Relaxed structures from a DFT study of interstitial Co in CaF2 (Fm-3m)

They can include metastable forms and reference structures, such as a clean host or a free molecule. Learned potentials proposed many of the starting structures, and made any amorphous part.

A periodic cell (Ca20CoF40, net moment 1 μB), relaxed in DD-RSH-CAM:
61
Lattice="-2.7192 5.4383 8.1575 8.1575 5.4383 2.7192 -8.1575 5.4383 -2.7192" pbc="T T T"
F -4.074 4.069 -1.353
F -6.809 6.798 -1.4
Ca -2.722 2.718 -0.019
Ca -5.424 5.423 -0.029
Ca -2.722 8.156 -0.019
F -4.082 4.079 1.342
F -1.366 4.078 1.301
F 1.354 4.079 1.308
F -6.721 6.71 1.301
F -4.052 6.804 1.328
F -1.354 6.802 1.333
F -4.061 9.512 1.341
F -1.354 9.52 1.339
F 1.359 6.796 1.372
F 4.079 6.796 1.38
F 1.364 9.515 1.36
Ca -0.009 2.73 2.604
Ca 2.723 5.437 2.702
Ca -2.734 5.457 2.671
Ca -5.347 8.141 2.708
Co -8.162 8.158 2.699
Ca -0.007 8.159 2.696
Ca -2.721 10.875 2.691
F 1.389 4.109 3.997
F -1.456 4.182 3.976
F 6.787 6.806 4.034
F -1.41 12.225 3.998
F -4.039 6.794 4.06
F -1.359 6.847 4.051
F 1.36 6.803 4.066
F 4.078 6.796 4.07
F -6.754 9.528 4.121
F -4.058 9.521 4.057
F -1.356 9.519 4.057
F 1.364 9.474 4.062
F -9.6 9.603 4.097
F -4.106 12.231 4.062
Ca -0.029 5.538 5.413
Ca 2.72 8.147 5.415
Ca -2.727 8.167 5.423
Ca 0.023 10.776 5.425
Ca -5.443 10.876 5.428
Ca -2.819 13.61 5.412
F -4.082 6.796 6.777
F -1.371 6.839 6.776
F 1.35 6.796 6.781
F -4.084 9.517 6.768
F -1.367 9.511 6.772
F 1.353 9.466 6.787
F 4.033 9.519 6.778
F -6.81 12.232 6.78
F -4.104 12.239 6.778
F -1.396 12.205 6.841
F 1.45 12.131 6.864
Ca -2.739 5.452 8.147
Ca 0.001 8.155 8.142
Ca -2.729 10.876 8.136
Ca 2.728 10.857 8.167
Ca 0.004 13.582 8.233
F 1.348 9.511 9.506
F 4.046 9.509 9.51

A periodic cell (Ca20CoF40, charge +5, net moment 6 μB), relaxed in HSE06:
61
Lattice="-2.7192 5.4383 8.1575 8.1575 5.4383 2.7192 -8.1575 5.4383 -2.7192" pbc="T T T"
F -6.716 6.803 -1.255
F -4.015 6.769 -1.318
Ca -5.354 5.232 -0.212
Ca -2.704 2.719 -0.006
Ca -0.063 5.429 0.046
Ca -2.702 8.157 -0.006
Ca -0.051 0.205 0.201
F 1.31 9.512 1.245
F -4.047 4.068 1.277
F -4.11 6.726 1.349
F 1.261 6.752 1.33
F -4.107 9.473 1.329
F -1.391 9.546 1.306
F -1.338 4.131 1.438
F 1.49 4.124 1.375
F -1.513 6.792 1.362
F -6.007 6.548 1.501
F -6.863 9.09 1.618
Ca 0.101 2.824 2.421
Ca -0.096 8.14 2.64
Ca -2.766 10.809 2.619
Ca -2.732 5.392 2.73
Ca 2.816 5.448 2.66
Co -8.138 8.154 2.712
Ca -5.091 8.192 2.811
F 1.377 6.68 4.002
F 4.105 6.762 3.991
F 1.364 9.382 3.961
F -7.748 9.458 3.964
F -3.954 12.18 3.981
F -4.064 6.789 4.124
F -1.436 6.814 4.058
F -1.438 9.556 4.062
F -4.169 9.573 4.165
F -0.376 12.29 4.178
F 6.765 6.875 4.263
F -1.181 3.814 4.353
Ca 2.791 8.107 5.324
Ca -3.031 13.56 5.334
Ca -0.052 5.866 5.444
Ca 0.083 10.445 5.422
Ca -2.757 8.206 5.541
Ca -5.359 10.944 5.526
F 1.217 12.499 6.515
F -1.258 12.657 6.523
F -6.733 9.441 6.601
F 4.098 9.525 6.741
F -2.118 15.199 6.653
F 1.47 6.757 6.802
F 1.469 9.499 6.806
F -4.016 12.279 6.815
F -4.079 6.808 6.868
F -1.332 6.929 6.905
F -4.072 9.551 6.873
F -1.345 9.63 6.863
Ca 2.764 10.922 8.133
Ca 0.129 8.173 8.223
Ca -0.07 13.492 8.443
F 1.371 12.184 9.425
F 1.545 9.522 9.502
F 4.141 9.587 9.514

A periodic cell (Ca20CoF40, charge +3, net moment 4 μB), relaxed in HSE06:
61
Lattice="-2.7192 5.4383 8.1575 8.1575 5.4383 2.7192 -8.1575 5.4383 -2.7192" pbc="T T T"
F -6.76 6.785 -1.329
F -4.021 6.841 -1.33
Ca -2.787 2.732 -0.041
Ca -5.409 5.413 -0.035
Ca -2.721 8.219 0.015
Ca -0.074 5.434 0.066
F -4.105 4.089 1.306
F 1.358 4.122 1.346
F -4.101 6.82 1.329
F 1.304 6.809 1.266
F -6.795 9.065 1.316
F -1.423 4.122 1.441
F 4.057 4.126 1.37
F -1.416 6.813 1.367
F -1.37 9.535 1.389
F 1.316 9.538 1.434
F -4.068 9.582 1.369
F -6.803 6.67 1.556
Ca -0.011 2.724 2.376
Co -7.949 7.906 2.506
Ca -2.805 5.502 2.653
Ca 2.736 5.468 2.68
Ca -0.055 8.099 2.699
Ca -5.128 8.195 2.729
Ca -2.71 10.897 2.705
Ca 8.092 5.467 2.757
F -7.157 9.236 3.691
F 1.311 6.635 4.062
F -1.446 6.698 4.097
F -4.104 6.824 4.113
F 4.06 6.803 4.054
F 6.731 6.824 4.052
F -1.436 9.442 4.085
F 1.37 9.356 4.068
F -4.161 9.598 4.142
F -1.004 12.234 4.054
F -3.936 12.294 4.106
F -9.624 9.649 4.167
F -1.007 3.769 4.423
Ca 2.782 8.101 5.42
Ca 0.028 10.461 5.422
Ca -2.789 8.176 5.512
Ca -5.335 10.996 5.537
Ca -2.9 13.749 5.521
Ca -0.108 5.673 5.553
F -1.1 12.569 6.451
F -6.798 9.586 6.648
F 1.274 12.287 6.627
F 1.427 6.708 6.832
F -4.125 6.828 6.808
F 1.427 9.442 6.823
F 4.159 9.578 6.764
F -1.38 6.95 6.868
F -4.102 9.554 6.869
F -1.395 9.624 6.858
F -3.963 12.296 6.852
Ca 0.057 8.168 8.222
Ca 2.694 10.911 8.173
Ca -0.099 13.689 8.31
F 1.302 12.29 9.45
F 3.989 9.587 9.535

A periodic cell (Ca20CoF40, charge -3, net moment 2 μB), relaxed in HSE06:
61
Lattice="-2.7192 5.4383 8.1575 8.1575 5.4383 2.7192 -8.1575 5.4383 -2.7192" pbc="T T T"
Ca -7.942 5.605 -2.598
F -7.555 5.977 -0.272
Ca -5.452 5.152 -0.165
Co -4.817 7.71 -0.135
Ca -2.595 2.808 -0.007
Ca -2.221 8.088 0.142
F 0.861 3.225 0.721
F 1.723 6.366 1.029
F -4.033 4.11 1.328
F -0.841 6.767 1.302
F 1.425 9.046 1.338
F -1.204 9.694 1.326
F -1.396 4.221 1.379
F 4.275 6.894 1.431
F -4.141 9.779 1.389
F -7.473 7.794 2.16
F -2.852 7.85 2.348
Ca -2.696 5.593 2.664
Ca 2.851 5.616 2.735
Ca -5.271 8.17 2.736
Ca -2.681 10.909 2.684
Ca 0.03 2.733 2.771
Ca -0.05 8.261 2.802
F 1.066 4.609 3.569
F 1.505 7.061 3.929
F 6.755 6.918 4.021
F -6.7 9.576 3.994
F -1.517 12.268 4.018
F -1.461 4.144 4.074
F -1.229 6.793 4.076
F 4.166 6.935 4.12
F -9.5 9.545 4.064
F -4.053 9.634 4.135
F -1.331 9.605 4.051
F 1.389 9.582 4.136
F -4.119 12.308 4.094
F -4.069 6.763 4.222
Ca -2.681 8.202 5.337
Ca 0.11 11.078 5.303
Ca 0.009 5.392 5.397
Ca 2.797 8.243 5.418
Ca -2.677 13.639 5.403
Ca -5.48 10.99 5.486
F -8.448 11.377 5.884
F 1.42 6.804 6.611
F -1.359 6.893 6.592
F -1.2 9.626 6.581
F -6.677 9.433 6.681
F -3.994 9.509 6.744
F 1.467 9.527 6.725
F -1.289 12.292 6.682
F -3.955 6.805 6.837
F 4.118 9.57 6.782
F -3.87 12.193 6.76
F 1.497 12.153 6.927
Ca 0.096 8.139 7.948
Ca 0.103 13.539 8.021
Ca -2.568 10.724 8.06
Ca 2.767 10.85 8.226
F 1.062 9.781 9.29
F 4.13 9.529 9.526
